When a (110)-oriented slab of CsI (cesium iodide) (~11 Å thick, outermost Cs replaced by K) is calculated with AM05, the theoretical VBM–CBM gap is 3.6 eV.
We ran BLYP on L10 NiCu (1 1 0) (P4/mmm, No. 123) (3.5 Å thick) and found that its workfunction is 4.5 eV.
We ran rigid-ion Morse (force field) on MgZn3O4 (Pm-3m) and found that its energy of mixing ΔE_mix (reference states: MgO and ZnO, both in space group Fm-3m) is 2.578 meV/atom.
We ran DFT (PBEsol) on a Te(Cl) center in a sheet of YCl (yttrium monochloride) (1 in every 18 substituted) (remark: doubtful) and found that its workfunction is 4.6 eV.
We ran PBE+D3 on SnSi2GeO8 (C2) and found that its direction-averaged hole mass mh (harmonic mean) is 3.443 m₀.
We ran HSE06 hybrid DFT on cristobalite-type germanium dioxide (P41212, No. 92) and found that its theoretical VBM–CBM gap is 5.1 eV. As measured, GeO2 (rutile, P42/mnm) has a band gap of 4.68 eV (10 K, optical absorption).
When an In(Mo) center in 2H-molybdenum diselenide (1 in every 8 substituted) is calculated with DFT-LDA (remark: doubtful: it includes the strain energy of another functional's geometry), the substitution energy is 4.7 eV.
When a (001)-oriented slab of TiO2 (titanium dioxide) (~14 Å thick, outermost O replaced by Se) is calculated with DFT (PBEsol), the E_vac − E_VBM is 6.7 eV.
We ran HSE06@PBE on an atomically thin sheet of Hf3ZrS5Se3 (Pm, No. 6) (2L) and found that its E_vac − E_VBM is 6.4 eV.
When an In(Pb) center in PbSiC2 (R3m, No. 160) (at a (0001) biaxial strain of -1% (ordered structure's axes), site fraction 1/7) is calculated with r2SCAN meta-GGA, the theoretical maximum gap around the Fermi energy is 0.736 eV and the theoretical E_LUMO − E_HOMO is 0.000 eV.
We ran PBE+D3(BJ) on PtSeTe (P3m1, No. 156) and found that its lattice parameter a is 3.927 Å, its unit cell dimension c is 14.77 Å, its density ρ is 10.15 g/cm^3, its mean nearest-neighbour (NN) spacing is 2.610 Å and its mean interlayer spacing ⟨d⟩ is 14.77 Å.
When As substituting for C (next to 1 Hf and 3 Si) in HfSiC2 (P63mc) (under +0.8% of biaxial strain in the (0001) plane (on the ordered crystal's own axes), 25% As) is calculated with DFT (PBEsol), the lattice parameter a is 3.369 Å, the unit cell dimension c is 11.93 Å, the ⟨dNN⟩ (dopant site, 4-fold coordination) is 2.402 Å and the lattice volume change on a per-atom basis is 12.03 %.
When Hf2Al3 (1 0 0) (Fdd2, No. 43) (7.1 Å thick) is calculated with r2SCAN meta-GGA, the mean nearest-neighbour (NN) spacing is 2.710 Å, the z_max − z_min of the slab's atomic positions is 6.093 Å and the shortest interatomic distance is 2.587 Å.
We ran vdW-DF-C09 on H4MgCdO4 (C2/m, No. 12) and found that its shear modulus (VRH average) is 37.60 GPa, its VRH Young's modulus is 94.51 GPa, its highest Γ-point phonon frequency of the simulation cell is 3553 cm⁻¹ and its ν (Hill average) is 0.257.
When In2S3 (R-3c) is calculated with HSE06+D3(BJ), the theoretical VBM–CBM gap is 1.6 eV. Measurements on In2S3 (beta, tetragonal, I41/amd) find a band gap of 2.0 eV (single crystal, optical absorption).
When B substituting for Ge (site 2 of 2) in Ge2PbC3 (P3m1) (1 in 8) is calculated with r2SCAN meta-GGA, the substitution energy is 0.3 eV.
We ran DFT-LDA on Nb2WMo2 (1 0 0) (C2/m, No. 12) (13.0 Å thick) and found that its workfunction is 3.5 eV.
When a neutral Se vacancy (site 1 of 3) in Mo2SSe3 (P-6m2) (36-atom cell, from the pure elements) is calculated with MACE-MPA-0+D3(BJ) (machine-learned potential), the defect formation enthalpy ΔHf is 2.8 eV.
We ran DFT (PBE) on 2H-aluminum phosphide (10-10) (16.8 Å thick) and found that its E_vac − E_VBM is 5.7 eV.
When alpha-gallium nitride (10-10) (11.0 Å thick) is calculated with PBE+D4, the CBM depth below vacuum is 4.0 eV. In the lab, it shows an electron affinity of 4.06 eV ((10-10) face, scanning tunnelling spectroscopy in vacuum).
When an atomically thin sheet of W2Se3Te (Pmn21, No. 31) (2L) is calculated with HSE06@PBE, the theoretical direct band gap is 1.563 eV.
We ran r2SCAN+D3(BJ) on a sheet of Hf2ZrS4Te2 (C2/m) (1 layer) and found that its direction-averaged hole mass mh (harmonic mean) is 0.249 m₀.
We ran DFT-LDA on wurtzite zinc selenide (10-10) (P63mc, No. 186) (13.8 Å thick) and found that its CBM depth below vacuum is 4.3 eV. As measured, ZnSe (F-43m) has an electron affinity of 4.09 eV (approximate value).
We ran DFT (PBE) on Al2ZnO4 spinel (Fd-3m) and found that its average volume per atom is 10 Å^3/atom. Measurements on Al2ZnO4 (Fd-3m) find a volume of 9.44 Å³/atom (diffraction).
When Bi substituting for Sn (site 2 of 2) in a sheet of Sn3SiS8 (1 in 6) is calculated with DFT (PBEsol), the substitution energy is 1.3 eV.
When alpha-quartz-type beryllium fluoride (0001) (10.6 Å thick) is calculated with DFT (PBE), the surface energy σ is 0.8 J/m².
We ran DFT-LDA on hexagonal diamond Sn (P63/mmc) (remark: doubtful) and found that its density of states within about 0.2 eV of the Fermi energy is 0.071 states/eV per atom.
When a neutral O vacancy (site 2 of 3) in KLaTi2O6 (Amm2) (40-atom cell, from the pure elements) is calculated with DFT (PBEsol), the defect formation enthalpy ΔHf is 4.8 eV.
We ran DFT (PBE) on GeSi3 (11-20) (P3m1, No. 156) (15.6 Å layer with hydrogen surface passivation) and found that its theoretical VBM–CBM gap is 0.9 eV.
We ran DFT-LDA on Hf2ZrTiS8 (P2/m, No. 10) (remark: doubtful: it includes the strain energy of another functional's geometry) and found that its energy of mixing ΔE_mix (reference states: HfZrS4 and HfTiS4, both in space group P-3m1) is 2.646 meV/atom.
We ran DFT (PBEsol) on the (111) surface of Fe (Fm-3m) (3.9 Å film) (remark: doubtful) and found that its net magnetization is 0.5 μ_B/atom.
We ran DFT (PBE) on a Va(Ga)⁰ center (next to 1 As and 3 Sb) in Ga2AlAsSb2 (Cm, No. 8) (relative to the pure elements, supercell of 36 atoms) and found that its defect formation enthalpy ΔHf is 2.2 eV.